DFT results

| crystal | symmetry | case | functional | remark | result | experiment |
|---|---|---|---|---|---|---|
| Si$_8$Ge$_7$C | F$\bar{4}$3m | - | DFT-LDA | - | electronic density of states near the Fermi level (within about 0.4 eV) 0.090 states/eV per atom | - |
| YNbO4 | P2/c | (001) surface, 5.3 Å film | PW91 | - | conduction band minimum below the vacuum level 3.0 eV | - |
| theta-Al2O3 | C2/m | neutral Li interstitial, 30-atom cell | r2SCAN+D3(BJ)-ATM | - | calculated largest gap near E$_F$ 5.173 eV; calculated electronic gap between occupied and empty levels 0.000 eV | undoped Al2O3 (θ, C2/m): band gap = 7.4 eV |
| Heusler LiPd$_2$Ge | - | neutral antisite Ge on the Pd sublattice, vs. pure elements, 32 atoms/cell | DFT (PBEsol) | doubtful | defect formation energy 1.1 eV | - |
| MgZn3O4 | P3m1 | - | DFT (PBE) | - | calculated band-gap energy 1.1 eV | Mg0.25Zn0.75O (alloy, wurtzite, P63mc): band gap = 3.8 eV (film, 300 K, optical absorption) |
| D019 Mg$_3$Sn | - | - | r2SCAN meta-GGA | - | electronic density of states near the Fermi level (within about 0.4 eV) 0.373 states/eV per atom | - |
| GeSi$_2$N$_4$ | P2$_1$/m | (010) surface plane, 7.5 Å thick film | DFT (PBE) | - | mean NN distance 1.723 angstrom; film thickness (nucleus to nucleus) 6.575 angstrom; shortest interatomic distance 1.620 angstrom | - |
| Si$_3$Ge$_5$ | P$\bar{4}$3m | - | GFN1-xTB (tight binding) | - | transverse acoustic velocity v$_T$ in polycrystalline form 3.080 km s⁻¹; θ$_D$ from the mean sound velocity 357.2 K | - |
| GePb$_3$C$_3$Sn | Pmm2 | - | r2SCAN+rVV10 | - | electronic density of states near the Fermi level (within about 0.4 eV) 0.153 states/eV per atom | - |
| TiMoSi$_2$ | Pmn2$_1$ | - | WC | - | electronic density of states near the Fermi level (within about 0.2 eV) 0.497 states/eV per atom | - |
| Al$_3$P$_2$As | Imm2 | (010) surface plane, 5.9 Å thick film | HSE06@PBE | - | calculated minimum vertical band gap 1.343 eV | - |
| InGaSSe | P$\bar{3}$m1 | sheet, 2L | PBE+D3(BJ) | - | mean NN distance 2.513 angstrom; vertical height h between the lowest and highest atoms 13.11 angstrom; average spacing between neighboring layers 7.863 angstrom | - |
| Co$_3$Ge$_2$ | P$\bar{6}$m2 | (11$\bar{2}$0) surface plane, 7.7 Å thick film | DFT (PBEsol) | - | electronic density of states near the Fermi level (within about 0.2 eV) 1.095 states/eV per atom; spin polarization near the Fermi level -38.97 %; largest on-site spin moment 0.974 Bohr magnetons | - |
| Ti3W3Al2C4 | P-3m1 | neutral Ti vacancy (6-fold site), 48-atom cell | r2SCAN meta-GGA | - | electronic density of states near the Fermi level (within about 0.4 eV) 0.360 states/eV per atom | - |
| MgZnScAl$_3$O$_8$ | R3m | - | DFT (PBE) | doubtful: it includes the strain energy of another functional's geometry | mixing energy relative to MgZnAl$_4$O$_8$ and MgZnSc$_4$O$_8$ in the F$\bar{4}$3m structure 33.55 meV per atom | - |
| HfZrTiGeO$_8$ | P2 | - | SevenNet-0 (machine-learned potential) | - | ΔE$_f$ -2.9 eV/atom | - |
| InGaSeTe | R3m | sheet, 3L | PET-OMat-S+D3(BJ) (machine-learned potential) | - | cleavage energy 0.3 J/m² | - |
| SC16 GaAs | Pa-3 | (001) surface, 7.1 Å film | DFT-LDA | doubtful: it includes the strain energy of another functional's geometry | surface formation energy 0.5 J/m² | GaAs (zinc-blende, F-43m): surface energy = 0.86 J/m² ((110) face) |
| MnCl3 | P3212 | sheet, 2 layers | HSE06 hybrid DFT | not the ground state | conduction band minimum below the vacuum level 6.4 eV | - |
| InTe | R3m | sheet, 1-layer slab | PBE+D3(BJ) | - | conduction band minimum below the vacuum level 3.8 eV | - |
| CoNiGeSi | Pmc2$_1$ | (010) surface plane, 17.5 Å thick film | DFT (PBEsol) | - | mean NN distance 2.271 angstrom; film thickness (nucleus to nucleus) 16.17 angstrom; shortest interatomic distance 2.218 angstrom | - |
| 3C-SiC | - | - | DFT-LDA | - | volume 10 Å³ per atom | volume = 10.35 Å³/atom (diffraction) |
| ScInN2 | Pmn21 | C substituting for N (next to 1 In and 3 Sc), 1 in 16 | r2SCAN meta-GGA | - | energy of substitution 4.1 eV | - |
| Zr$_3$C | P6$_3$22 | - | SCAN | doubtful: it includes the strain energy of another functional's geometry | ΔE$_f$ -0.5 eV/atom | - |
| InGaSe$_2$ | R3m | - | PBE+D3(BJ) | - | volume 27 Å³ per atom | - |
| AlHf$_2$VO$_8$ | I$\bar{4}$ | neutral antisite vanadium on the Hf sublattice (site 1 of 2), 24 atoms/cell | DFT (PBE) | - | mean outward NN displacement Δr around the defect -0.048 angstrom; largest host-atom relaxation distance 0.210 angstrom | - |
| Ba2ZrRuO6 | Fm-3m | - | DFT (PBEsol) | - | total magnetic moment per atom 0.2 μB per atom | - |
| In$_3$Al$_4$P$_5$As$_2$ | P1 | substitutional Ge impurity at the As site (next to 1 Al and 3 In), on 1 of 4 sublattice sites | DFT (PBE) | - | lattice constant a 4.016 angstrom; b-axis lattice constant 7.056 angstrom; unit-cell edge length c 12.33 angstrom; average distance from the dopant site to its 4 nearest neighbors 2.576 angstrom; change in cell volume per atom 0.053 % | - |
| rock-salt ZrN | - | neutral vacant Zr site, N-rich limit, 32-atom supercell | DFT-LDA | doubtful: it includes the strain energy of another functional's geometry | defect formation energy -0.3 eV | - |
| AsBr₃Sr₃ | Pm3̄m, No. 221 | - | WC | - | conduction-band effective mass 0.39 mₑ | - |
| YAl$_4$ | Imma | - | r2SCAN meta-GGA | - | volume 19 Å³ per atom | - |
| InAlN$_2$ | P3m1 | (11$\bar{2}$0) surface plane, 6.7 Å thick film | DFT (PBE) | - | IP 5.4 eV | - |